Task: estimate the PET-OMAD-S (machine-learned potential) result for Cd2ZnSe2Te (space group P3m1, trigonal).
Answer: lowest Γ-point phonon frequency excluding acoustic modes (imaginary reported as negative) 29.44 cm-1

Task: estimate the GFN1-xTB (tight binding) result for 2H-WS2 (space group P63/mmc, hexagonal) (remark: doubtful: it relaxed to a cell whose proportions differ from the given one's by over 8%).
Answer: mean atomic volume 17.1 A^3/atom
Experiment gives WS2 (P63/mmc) a volume of 17.68 Å³/atom (diffraction).

Task: estimate the GGA-PBE result for AlGa2YP4 (space group Pm, monoclinic).
Answer: electron effective mass 0.12 mₑ

Task: estimate the r²SCAN result for ZnCd2Se3 (space group I-4m2, tetragonal) (under biaxial strain of +3% in the (001) plane).
Answer: lattice constant a 4.335 angstrom, c lattice constant 17.35 angstrom, density 5.368 g/cm^3, ⟨dNN⟩ 2.582 angstrom, min. Se–1NN distance 2.507 angstrom and longest center-to-vertex distance in the Se coordination polyhedron 2.659 angstrom

Task: estimate the GGA-PBEsol result for TaRuC2 (space group P4/mmm).
Answer: calculated energy band gap 0.00 eV

Task: estimate the GGA-PBE result for CoPdNi2 (space group R3m).
Answer: density of states N(E) averaged over approximately EF ± 0.2 eV 1.342 states/eV per atom, mean Fermi velocity ⟨vF⟩ 2.745 10⁵ m/s, spin polarization around the Fermi energy -73.18 %, max. atomic spin moment ms 1.833 μB, unscreened plasma energy averaged over polarisation directions 6.036 eV and basal-plane Drude plasma energy ħω_p 6.321 eV

Q: What does LDA give for luzonite-type In0.75Ga0.25As (space group P-43m, cubic) (-3% strain applied along the [110] axis)?
A: The density is 5.755 g/cm^3, the ⟨dNN⟩ is 2.502 angstrom, the min. Ga–1NN distance is 2.442 angstrom, the longest center-to-vertex distance in the Ga coordination polyhedron is 2.461 angstrom and the mean transverse normal strain is 0.855 %.

Task: estimate the GGA-PBEsol result for VNbO4 (space group P21).
Answer: density of states N(E) averaged over approximately EF ± 0.4 eV 0.441 states/eV per atom, spin polarization around the Fermi energy 71.20 % and max. atomic spin moment ms 1.619 μB

Task: estimate the r²SCAN+D3(BJ) result for Cd2HgS2Se (space group P3m1, trigonal) (remark: doubtful: it includes the strain energy of another functional's geometry).
Answer: ΔHf -0.62 eV atom⁻¹

Task: estimate the GGA-PBEsol result for Zr2CaBaO6 (space group Fm-3m, cubic) (remark: without LO-TO splitting).
Answer: highest optical phonon frequency at Γ 838 cm-1

Q: What does PET-MAD-S 1.6 (machine-learned potential) give for Cu2GeSTe2 (space group P3m1, trigonal)?
A: The mean atomic volume is 19.9 A^3/atom.

Task: estimate the GGA-PBE result for HfNa3F8 (space group Cmcm, orthorhombic) (under biaxial strain of -4.5% in the (010) plane).
Answer: mean atomic volume 14.9 A^3/atom

Q: What does SevenNet-l3i5 (machine-learned potential) give for PbSiC2 (space group P3m1)?
A: The mean atomic volume is 14.2 A^3/atom.

Task: estimate the PET-MAD-S 1.6 (machine-learned potential) result for wurtzite SiC.
Answer: total energy with respect to the R3m structure 10.66 meV atom⁻¹

Task: estimate the GGA-PBEsol result for Cu2CoSnS4 (space group Fmm2) (+2% uniaxial strain along [010]).
Answer: magnetic moment 0.00 μ_B/atom

Task: estimate the BLYP result for YGe2 (space group P6/mmm).
Answer: mean atomic volume 23.5 A^3/atom